First-principles data

| formula | space group | system | method | remark | result | experimental value |
|---|---|---|---|---|---|---|
| OS₃Zn₄ | P3m1 | - | PBEsol | - | volume per atom 17 Å³/atom | - |
| TaNbMo2P4 | Amm2 | Pb substituting for Mo (site 1 of 2), 1 in 6 | PBE | doubtful: it relaxed to a cell whose proportions differ from the given one's by over 8% | substitutional energy 5.0 eV | - |
| Mg₂ZnO₃ (magnesium zinc oxide) | C2/m | (010) surface plane, 9.1 Å film | SevenNet-l3i5 (machine-learned potential) | - | γ_surf 1.7 J m⁻² | - |
| ordered Si₀.₅Ge₀.₅ | P2₁ | - | GFN1-xTB (tight binding) | - | enthalpy of mixing ΔH_mix with respect to pure P43212 germanium and P43212 silicon -61.86 meV per atom | - |
| TiNbSi₄ (titanium niobium silicide) | F222 | Zr substitutional on Ti (Zr_Ti), 1 in 6 | PBE | - | density of states within about 0.4 eV of the Fermi energy 0.267 states/eV per atom | - |
| Hf3ZrC4 | R-3m | Mo substituting for Hf (site 2 of 2), 1 in 12 | MACE-MPA-0 (machine-learned potential) | - | substitutional energy 2.3 eV | - |
| zinc blende AlP | - | neutral Al vacancy (V_Al), 54-atom cell | revPBE | doubtful: the moment doesn't fit the electron count, so bands are partly filled on this k-mesh | computed largest spacing between adjacent energy levels near the Fermi level 1.202 eV; computed energy gap between occupied and unoccupied states 0.000 eV | undoped AlP (F-43m): band gap 2.45 eV (300 K, indirect absorption edge) |
| marcasite-type RuSb2 | Pnnm | (010) surface, 10.0 Å film | LAK | doubtful: it includes the strain energy of another functional's geometry | γ_surf 0.9 J m⁻² | - |
| ordered CdSe₀.₇₅S₀.₂₅ | Pm-3m | - | PBE | - | polycrystalline shear modulus in the Voigt-Reuss-Hill approximation 29.27 GPa; polycrystalline Young's modulus (Hill) 76.15 GPa; ΔE_mix vs. Fm-3m CdS and Fm-3m CdSe 11.18 meV per atom; Poisson's ratio from the Hill-averaged bulk and shear moduli 0.301; longitudinal sound velocity vl (polycrystalline) 3.979 km/s; polycrystalline shear wave velocity 2.123 km/s | - |
| Janus SSeSn | P3m1 | - | r2SCAN+D3(BJ)-ATM | - | volume per atom 25 Å³/atom | - |
| CuO (copper oxide) | - | (101)-oriented film, about 8 Å thick, with Se for the outermost O | r2SCAN | doubtful | workfunction 5.1 eV | - |
| AuInSn | R-3m | (0001) surface, 15.3 Å film | PBE+D3 | - | density of states within about 0.2 eV of the Fermi energy 0.417 states/eV per atom | - |
| FePdSi₂ (iron palladium silicide) | P2₁ | (001) surface plane, 9.3 Å film | PBE | doubtful | mean nearest-neighbour distance 2.350 Å; z_max − z_min of the slab's atomic positions 8.118 Å; minimum interatomic distance 2.290 Å | - |
| 3R-NbSe₂ | R3m | nanosheet, 4 layers | PBE+D3(BJ) | - | mean nearest-neighbour distance 2.592 Å; out-of-plane distance between the outermost atoms 22.08 Å; mean interlayer distance 6.234 Å | - |
| ZrCl₄ (zirconium chloride) | P2/c | neutral Cl vacancy (V_Cl) (2-fold site), 30-atom cell | optB88-vdW | - | total magnetic moment per cell 1 μ_B; maximum spin magnetic moment on a single atom 0.506 μ_B | - |
| ordered Ga₁.₅Al₀.₅O₃ | R3 | Ge substitutional on Al (Ge_Al), 1 in 4 | PET-OMat-S (machine-learned potential) | - | substitutional energy 4.7 eV | - |